Calculated properties

r2SCAN+D4 run on (HClO)(Cl2O) (P21) finished: magnetic moment per atom = 0.00 Bohr magnetons per atom
PBEsol+DMFT at 600 K with a fixed double counting, paramagnetic run on Zr3Fe4Ge4 (Immm, orthorhombic), double counting: fixed, kelvin: 600 finished: band gap of the paramagnetic state from DMFT = 0.0 eV, m*/m_band (DMFT) = 2.1, DMFT Sommerfeld coefficient per mole of formula units = 81.7 mJ/(mol K²), largest screened local moment along one axis from paramagnetic DMFT = 1.0 Bohr magnetons, largest DMFT instantaneous local moment m_inst along the spin quantisation axis = 2.01 Bohr magnetons
r²SCAN run on Sc4Fe2AlSi3 (Cm, monoclinic) finished: calculated density = 3.94 g cm⁻³, decomposition energy (negative if stable) = 48 meV per atom, E_coh = 4.91 eV per atom, total density of states (TDOS) at EF = 0.44 per eV per atom
r²SCAN run on beryllium fluoride (P63/mmc, hexagonal) finished: average volume per atom = 18.6 Å³ per atom; vs measured: BeF2 (P6222): volume 12.43 Å³/atom (diffraction)
r2SCAN+rVV10 run on KAgPo (Pnma, orthorhombic) finished: bulk modulus B = 32 GPa
PBE force theorem, mean field run on Mn3FeSb4 (Cmce), transition: Curie finished: Curie temperature TC in the mean-field approximation (force theorem) = 537 K
r2SCAN+rVV10 run on He2NiO2 (R-3m) finished: calculated density = 2.60 g cm⁻³, decomposition energy (negative if stable) = 22 meV per atom, E_coh = 2.67 eV per atom
r2SCAN+rVV10 run on Cr2UO6 (Fddd) finished: site magnetic moment (max.) = 2.25 Bohr magnetons, saturation magnetization = 0.00 T, energy of the lowest non-ferromagnetic order relative to the ferromagnetic state = -98 meV per magnetic atom